compound, space group, case, functional, result, lab value
Sn5SSe3Te, R3m, -, r2SCAN, heat of formation -0.4 eV per atom, -
calcite-type InBO3, R-3c, -2% uniaxial strain along [1-100], r2SCAN, volume per atom 10 A^3/atom, "unstrained InBO3 (R-3c): volume = 10.36 Å³/atom (296 K, diffraction)"
Ir-Ni-Cu compound Ir4NiCu5, P3m1, -, r2SCAN, heat of formation 0.1 eV per atom, -
ruthenium cobalt nickel silicide (RuCo2Ni2Si10), R3m, -2.4% biaxial strain in the (0001) plane, r2SCAN, out-of-plane strain normal to (0001) 1.723 %, -